First-principles data

rock-salt scandium arsenide
functional: PET-OMAD-S (machine-learned potential)
volume: 19.8 Å³ per atom
experiment: volume 20.39 Å³/atom (diffraction)